Simulation summary

Task: estimate the LDA (VWN) result for Be₅Hf [P6/mmm, No. 191] (+4.5% shear deformation between [11̄00] and [0001]).
Answer: N(E) within ~0.2 eV of E_F 0.238 states/eV per atom

Task: estimate the MACE-MPA-0 (machine-learned potential) result for Li₂NiZrO₄ [C2/m, No. 12] (uniaxially strained by -0.8% along [010]).
Answer: atomic volume 10.2 Å³ per atom

Q: What does DFT (PBEsol) give for In₂S₂Te [I4₁md, No. 109]?
A: The E_f is -0.46 eV per atom.

Task: estimate the DFT-LDA result for MoVN2 [P4/mmm] (remark: doubtful).
Answer: net magnetic moment μ 0.00 μB per atom

Task: estimate the DFT (PBEsol) result for CSi₇ [R3m, No. 160].
Answer: atomic volume 17.5 Å³ per atom

Q: What does DFT (PBEsol) give for Al4Sb3P [P-43m] (+3% uniaxial strain along [111]) (remark: doubtful)?
A: The low-frequency dielectric constant is 13.4.

Q: What does HSE03 give for cubic BaTiO₃ (+2% (001) biaxial strain)?
A: The computed minimum vertical band gap is 2.852 eV.
As measured, unstrained BaTiO3 (Pm-3m) has a band gap of 3.41 eV (thermal gap from high-temperature equilibrium conductivity (above 600 C), conductivity minimum vs PO2).

Q: What does r2SCAN meta-GGA give for In₃Na₅O₄ [Pmm2, No. 25] (+1% strain along [010], no Poisson relaxation) (remark: doubtful)?
A: The N(E) within ~0.4 eV of E_F is 0.118 states/eV per atom.

Q: What does HSE06 hybrid DFT give for a 2D sheet of BiSbI₆ (biaxial strain ε_∥ = +0.8%)?
A: The ionisation energy is 6.69 eV.

Q: What does DFT (PBEsol) give for Ga3PSb2 [P3m1]?
A: The unit cell dimension a is 4.168 Å, the unit-cell parameter c is 10.23 Å, the mass density is 5.221 g/cc and the mean NN distance is 2.497 Å.

Q: What does r2SCAN+D3(BJ) give for β-GaS [P63/mmc] (-1% biaxial strain in the (0001) plane)?
A: The computed band gap E_g is 1.92 eV.
Experiment gives unstrained GaS (hexagonal, P63/mmc) a band gap of 2.59 eV (indirect).

Task: estimate the DFT (PBEsol) result for Hf2Zr3O10 [C2/m] (+4.5% shear strain between [001] and [010]) (remark: doubtful).
Answer: hole effective mass (harmonic mean over directions) 0.702 m₀

Task: estimate the rev-vdW-DF2 result for TiZrTe4 [P2/m] (+2.4% uniaxial strain along [010], other dimensions held) (remark: doubtful).
Answer: N(E) within ~0.2 eV of E_F 0.386 states/eV per atom

Task: estimate the DFT (PBEsol) result for hexagonal Mg₂Ni (+1.5% (101̄0) biaxial strain).
Answer: atomic volume 17.0 Å³ per atom
When unstrained Mg2Ni (P6222) is measured, the volume is 17.17 Å³/atom (diffraction).

Task: estimate the r2SCAN+rVV10 result for AuCu₇O₄ [P2/m, No. 10].
Answer: atomic volume 13.3 Å³ per atom

Q: What does DFT-LDA give for α-Na₂Ti₃Cl₈?
A: The net magnetic moment μ is 0.47 μB per atom.